{"compound": "Pb2TiSnO6", "space_group": "Pmm2, #25", "method": "DFT (PBEsol)", "calculated Eg^dir [eV]": 2.143}
{"compound": "K2ZnH2Br2", "space_group": "P4/mmm", "method": "r2SCAN+D3(BJ)", "mh* (harmonic average over directions) [m_0]": 0.723}
{"compound": "Mg3ZnO4", "space_group": "R-3m, #166", "method": "rigid-ion Morse (force field)", "Debye temperature derived from elastic moduli [K]": 754.4}
{"compound": "PdAuSn8", "space_group": "C222, #21", "system": "-1.5% biaxial strain in the (001) plane", "method": "r2SCAN meta-GGA", "remark": "doubtful", "strain energy per atom [meV atom⁻¹]": 4.218}
{"compound": "Mo2CoS4", "space_group": "C2/m", "method": "DFT (PBEsol)", "a-axis lattice constant [Å]": 12.15, "lattice parameter b [Å]": 3.159, "unit cell dimension c [Å]": 5.847, "D_calc [g/cc]": 6.175, "average nearest-neighbor distance [Å]": 2.300, "β angle of the conventional unit cell [deg]": 114.7, "lab value": "a = 13.091, b = 3.277, c = 5.897 Å (diffraction, on the paper's own axes)"}
{"compound": "Tl2TeO3", "space_group": "C2/m, #12", "method": "HSE06@PBE", "calculated bandgap [eV]": 3.08}
{"compound": "HfZr", "space_group": "R-3m, #166", "method": "DFT (PBEsol)", "D_calc [g/cc]": 10.26, "average nearest-neighbor distance [Å]": 3.136, "a-axis lattice constant [Å]": 3.136, "unit cell dimension c [Å]": 15.38, "minimum distance from Zr to any other atom [Å]": 3.136}
{"compound": "Co2GeSi", "space_group": "P21", "system": "-1.6% biaxial strain in the (100) plane", "method": "r2SCAN meta-GGA", "calculated bandgap [eV]": 0.00}
{"compound": "TiReTe4", "space_group": "P-6m2, #187", "method": "optB88-vdW", "DOS within ~0.2 eV of EF [states/eV per atom]": 0.700}
{"compound": "GaAlNAs", "space_group": "P3m1, #156", "system": "-1% biaxial strain in the (0001) plane", "method": "PET-OMAD-S (machine-learned potential)", "V/N [Å³ per atom]": 15.9}
{"compound": "pyrite-type SiO2", "method": "r2SCAN meta-GGA", "V/N [Å³ per atom]": 7.3, "lab value": "SiO2 (P3221): volume 12.56 Å³/atom (diffraction)"}
{"compound": "NaHgP", "space_group": "P63mc, #186", "method": "DFT (PBEsol)", "V/N [Å³ per atom]": 25.3}
{"compound": "WMoTe4", "space_group": "C2/m, #12", "method": "rev-vdW-DF2", "remark": "doubtful", "average electron effective mass [m_0]": 0.47}
{"compound": "Ag2In2SeTe3", "space_group": "C2, #5", "system": "-1.2% biaxial strain in the (001) plane", "method": "B3LYP", "calculated Eg^dir [eV]": 1.277}
{"compound": "InGa2Al2P5", "space_group": "Imm2", "method": "TPSS", "remark": "doubtful: it includes the strain energy of another functional's geometry", "formation enthalpy [eV per atom]": -0.45}
{"compound": "Ga3Al5N8", "space_group": "Cm", "system": "-1% biaxial strain in the (001) plane", "method": "DFT (PBE)", "mh* (harmonic average over directions) [m_0]": 0.646}